Simulation summary

[r2SCAN+rVV10+SOC] WSnS₄ (space group Pmmn), isolated sheet, layer count 1: cleaving energy = 0.35 J m-2
[vdW-DF2] Mo₂SnS₆ (space group P3m1), substitutional vanadium on the molybdenum site (site 1 of 2), substituted fraction x = 1/8: substitutional energy = -0.16 eV
[hybrid DFT (HSE06)] Hf2VTa2C5 (space group Cm): electronic density of states near the Fermi level (within about 0.4 eV) = 0.246 states/eV per atom
[DFT (LDA)] Y4ScS4 (space group I4/m): electronic density of states near the Fermi level (within about 0.2 eV) = 0.634 states/eV per atom
[DFT (r2SCAN)] 2H delafossite copper aluminum dioxide, substitutional ruthenium on the aluminum site (RuAl), 5.56% Ru-doped: unit-cell parameter a = 2.861 Å, unit-cell edge length c = 11.30 Å, average of the 6 shortest interatomic distances from the doping site = 2.041 Å, atomic volume change ΔΩ/Ω0 = 1.139 %
[DFT (r2SCAN)] MgNi₂O₄ (space group C2/m): unit-cell parameter a = 10.01 Å, cell length b = 5.806 Å, unit-cell edge length c = 5.823 Å
[DFT (r2SCAN)] FePt₂Ni₆ (space group C2/m), (001) surface, film thickness 21.6 Å: surface formation energy = 2.32 J m-2
[hybrid DFT (HSE06)] titanium disilicide (space group P2₁/m): bulk modulus B0 = 143 GPa; vs experiment: TiSi2 (Fddd): bulk modulus = 148.9 GPa (single crystal, Hill average of Nakamura's measured elastic constants)